Simulation summary

1. γ-TeO2, under uniaxial strain of +2% in the [001] direction, other dimensions fixed: r2SCAN median optical excitation energy 6.873 eV, strain energy 0.549 meV/atom, applied uniaxial stress (σ > 0 for tension) 0.884 GPa
2. Ti3InN in Pm-3m: MN15-L reflectance R at λ = 589 nm 52.38 %, 589 nm refractive index 4.780, extinction coefficient at 589 nm 2.596, 193 nm refractive index 1.498, extinction coefficient at 193 nm 2.645
3. Ag2HgSiS2Te2 in Aem2: PBEsol lowest photon energy hν with α ≥ 10 μm⁻¹ 1.664 eV, reflectance R at λ = 589 nm 35.55 %, 589 nm refractive index 3.600, extinction coefficient at 589 nm 1.089, 193 nm refractive index 1.656, extinction coefficient at 193 nm 1.867
4. Tl2ZnF4 in I4/mmm: BLYP electron effective mass m* 0.52 m₀
5. In5Ga2N7 in R3m: HSE06 theoretical Eg^dir 0.887 eV
6. Ta2Se3 in P21/m, +0.5% uniaxial strain along [100]: r2SCAN cell parameter a 6.644 angstrom, length of lattice vector b 3.423 angstrom, c-axis lattice parameter 9.269 angstrom, D_calc 9.749 g/cc, average distance from each atom to its closest neighbor 2.575 angstrom, distance from selenium to the closest atom in its first coordination shell 2.515 angstrom [measured: Ta2Se3 (P21/m): a = 6.495, b = 3.408, c = 9.206 Å (cell quoted from ICSD 42982, on the paper's own axes); unstrained Ta2Se3 (Mo2S3 type, P21/m): density = 10.04 g/cm³ (X-ray density, X-ray diffraction)]
7. La4Ti3O12 in R-3, -1% isotropic strain within the (11-20) plane: PBEsol theoretical band gap Eg 2.87 eV [measured: unstrained La4Ti3O12 (R-3): band gap = 3.9 eV (powder, diffuse reflectance)]
8. CdGeGa2O5 in P3m1: HSE06 theoretical band gap Eg 1.50 eV
9. LaCdPO in R-3m: TASK hole effective mass (harmonic mean over directions) 0.475 m₀
10. Ti4N3SO in Cm, +1.6% isotropic strain within the (001) plane: r2SCAN DOS within ~0.2 eV of EF 0.416 states/eV per atom, strain energy 7.017 meV/atom, average of the two in-plane principal stresses (tension taken as positive) 5.998 GPa
11. MoTiS2Te2 in P-6m2: rSCAN (remark: doubtful: the smearing may have much effect on the result) spin polarization P close to the Fermi level 30.52 %, highest spin moment of any atom 0.087 μB
12. Ti2RuNiBi2 in I-42d: PBE0-1/3 theoretical band gap Eg 1.63 eV
13. Ag2Al2GeO6 in C2/m: SevenNet-l3i5 (machine-learned potential) formation energy per atom -1.80 eV per atom
14. Sr2ZrIrO6 in C2/m, at 6 GPa: HSE06 average volume per atom 12.5 Å^3/atom
15. Mn2V2O7 in C2/c: HSE12s (remark: doubtful) electron effective mass m* 2.61 m₀
16. Rb2GeSe2O8 in R-3m: revTPSS formation energy per atom -1.06 eV per atom
17. ScCuOS in R-3m: r2SCAN electron effective mass m* 1.33 m₀
18. Y2Ni2CGe2 in C2/m, pressurized to 12 GPa: r2SCAN average volume per atom 14.9 Å^3/atom
19. BaLa5O8 in I-4: HSE06 theoretical band gap Eg 0.00 eV
20. NiAu2InBi in P3m1, in the unit cell of PdAu2InBi: OFR2 DOS within ~0.2 eV of EF 0.579 states/eV per atom
21. ScHfIn4 in F-43m: PET-OMAD-S (machine-learned potential) lowest ω_opt(Γ) (< 0 if imaginary) -48.97 1/cm
22. Ta3V2CN4 in P3m1: HSE06 DOS within ~0.2 eV of EF 0.219 states/eV per atom
23. Hf3Zr3PtSb2 in P-62m: LDA DOS within ~0.2 eV of EF 0.650 states/eV per atom
24. Ca3Au2Zn2Sb4 in P-3m1, -1.2% biaxial strain in the (0001) plane: PBEsol theoretical band gap Eg 0.00 eV
25. CAsF5N2OTe2 in P21/c: rVV10 (remark: doubtful) hole effective mass (harmonic mean over directions) 2.843 m₀
26. LiCr2IO6 in R3: PET-OMat-S (machine-learned potential) lowest ω_opt(Γ) (< 0 if imaginary) 147.9 1/cm
27. Bi2SbS2 in C2/m: r2SCAN mean first-shell distance ⟨R⟩ for the Sb site 2.812 angstrom
28. Ba4ZnAg2Al in Pmm2, Pmm2 order with 50% unlike pairs: r2SCAN average volume per atom 36.3 Å^3/atom
29. CBr4N2S3 in Pna21: HISS theoretical band gap Eg 2.58 eV
30. Hg3Mg5S7Se in P3m1, +1% isotropic strain within the (0001) plane: PBEsol hole effective mass (harmonic mean over directions) 0.331 m₀, strain energy 1.319 meV/atom, average of the two in-plane principal stresses (tension taken as positive) 0.907 GPa
31. Rb2K2AgAuP2 in Pm, +1.5% isotropic strain within the (010) plane: PBEsol average volume per atom 29.3 Å^3/atom
32. Cs2TaBr6 in Fm-3m: r2SCAN theoretical band gap Eg 0.00 eV